First-principles data

Bi2STe2, two-dimensional structure
functional: PBE
unit-cell edge length a: 4.283 Å
average nearest-neighbor distance: 3.041 Å
thickness between the outermost atoms: 7.093 Å
mean S–neighbor distance (6 nearest neighbors): 3.034 Å

Ca2In2O5 (space group Ima2), Ge substituting for In (4-fold site), 1 in 8
functional: PBE
unit-cell edge length a: 15.24 Å
b-axis length: 5.913 Å
c-axis lattice parameter: 5.818 Å
mean distance between the dopant and its 4 nearest neighbours: 1.821 Å
relative change in volume per atom: -0.382 %

cubic barium stannate (space group Pm-3m)
functional: LDA
unit-cell edge length a: 4.089 Å
measured: a = 4.115 Å (cubic perovskite)

trigonal MoN4NbTi2 (space group P3m1)
functional: PBEsol
unit-cell edge length a: 2.868 Å
c-axis lattice parameter: 11.10 Å

D019 Fe3Ga, Al_Ga defect, 1 out of 6
functional: PBEsol
unit-cell edge length a: 5.096 Å
c-axis lattice parameter: 4.112 Å
mean distance between the dopant and its 12 nearest neighbours: 2.557 Å
relative change in volume per atom: 0.109 %

orthorhombic Al2InP3 (space group Imm2)
functional: PBE
unit-cell edge length a: 3.991 Å
b-axis length: 11.97 Å
c-axis lattice parameter: 5.652 Å
crystallographic density Dx: 3.218 g/cc
average nearest-neighbor distance: 2.408 Å
minimum atomic pair distance r_min: 2.377 Å

copper (Cu)
functional: PBEsol
unit-cell edge length a: 3.569 Å
measured: a = 3.615 Å (fcc)

wurtzite cadmium sulfide (space group P63mc), Ga_Cd defect, 1 out of 18
functional: r2SCAN
unit-cell edge length a: 4.157 Å
c-axis lattice parameter: 6.767 Å
mean distance between the dopant and its 4 nearest neighbours: 2.378 Å
relative change in volume per atom: -0.329 %

B-tantalum pentoxide
functional: r2SCAN
unit-cell edge length a: 12.85 Å
b-axis length: 4.873 Å
c-axis lattice parameter: 5.542 Å
conventional unit-cell parameter β: 103.8 degrees
measured: a = 12.785, b = 4.854, c = 5.528 Å (X-ray powder diffraction, on the paper's own axes)

zinc telluride (ZnTe)
functional: PBEsol
unit-cell edge length a: 6.066 Å
crystallographic density Dx: 5.743 g/cc
average nearest-neighbor distance: 2.627 Å
minimum atomic pair distance r_min: 2.627 Å
measured: a = 6.101 Å, density = 5.7 g/cm³ (300 K)

perovskite CMgNi3
functional: PBEsol
unit-cell edge length a: 3.773 Å
measured: a = 3.812 Å (powder)

monoclinic AlGa5P6 (space group Pm)
functional: PBE
unit-cell edge length a: 6.738 Å
b-axis length: 3.896 Å
c-axis lattice parameter: 9.532 Å
crystallographic density Dx: 3.726 g/cc
average nearest-neighbor distance: 2.382 Å
conventional unit-cell parameter β: 90.04 degrees

monoclinic ordered Na0.5Li0.5YS2 (space group C2/m), Hf_Y defect, doped with 25% hafnium
functional: PBEsol
unit-cell edge length a: 12.90 Å
b-axis length: 3.816 Å
c-axis lattice parameter: 6.613 Å
mean distance between the dopant and its 6 nearest neighbours: 2.582 Å
relative change in volume per atom: -3.831 %

trigonal LaNiZn (space group P31m), Cu_Ni defect (6-fold site), 1 out of 9
functional: PBEsol
unit-cell edge length a: 7.146 Å
c-axis lattice parameter: 3.887 Å
mean distance between the dopant and its 6 nearest neighbours: 2.563 Å
relative change in volume per atom: 0.584 %

rhombohedral ordered Sn0.5Ge2.5N4 (space group R-3m), O_N defect (next to 4 Ge), 1 out of 16
functional: PBE
unit-cell edge length a: 5.982 Å
c-axis lattice parameter: 14.94 Å
mean distance between the dopant and its 4 nearest neighbours: 2.130 Å
relative change in volume per atom: 1.734 %

trigonal AlBiS3 (space group P3m1)
functional: PBE+D3(BJ)
unit-cell edge length a: 3.834 Å
c-axis lattice parameter: 9.289 Å
crystallographic density Dx: 4.665 g/cc
average nearest-neighbor distance: 2.431 Å
mean interlayer spacing ⟨d⟩: 9.289 Å

rhombohedral ordered Ge1.5Si1.5N4 (space group R3)
functional: PBEsol
unit-cell edge length a: 9.373 Å
c-axis lattice parameter: 5.755 Å

t-tellurium
functional: r2SCAN+D3(BJ)
unit-cell edge length a: 4.492 Å
c-axis lattice parameter: 5.924 Å
crystallographic density Dx: 6.141 g/cc
average nearest-neighbor distance: 2.840 Å
mean Te–neighbor distance (2 nearest neighbors): 2.840 Å
measured: a = 4.457, c = 5.927 Å (A8 (Se type), hexagonal, 298 K), density = 6.24 g/cm³ (hexagonal-rhombohedral, metallic)

rhombohedral S8Sn3Ti (space group R-3m)
functional: PBE
unit-cell edge length a: 7.464 Å
c-axis lattice parameter: 17.54 Å

triclinic Bi4SSb2Te8 (space group P-1), Mg_Bi defect (next to 2 S and 4 Te), 1 out of 8
functional: r2SCAN+rVV10
unit-cell edge length a: 4.276 Å
b-axis length: 10.60 Å
c-axis lattice parameter: 11.32 Å
mean distance between the dopant and its 6 nearest neighbours: 2.911 Å
relative change in volume per atom: -2.198 %

monoclinic CoHf2Ni3Si4 (space group Cm)
functional: PBEsol
unit-cell edge length a: 10.29 Å
b-axis length: 3.706 Å
c-axis lattice parameter: 7.414 Å
crystallographic density Dx: 8.871 g/cc
average nearest-neighbor distance: 2.354 Å
conventional unit-cell parameter β: 111.2 degrees

nickel monoaluminide (NiAl), film, in (110) orientation,, ca. 14 Å thick
functional: PBE
unit-cell edge length a: 2.893 Å
b-axis length: 4.091 Å
average nearest-neighbor distance: 2.479 Å
thickness between the outermost atoms: 12.45 Å

hexagonal GeHfO4 (space group P63mc), Bi_Ge defect, 1 out of 6
functional: PBE
unit-cell edge length a: 6.069 Å
c-axis lattice parameter: 10.02 Å
mean distance between the dopant and its 4 nearest neighbours: 2.096 Å
relative change in volume per atom: 3.756 %

tetragonal Al2B5InN8 (space group I-4m2)
functional: r2SCAN
unit-cell edge length a: 5.625 Å
c-axis lattice parameter: 8.265 Å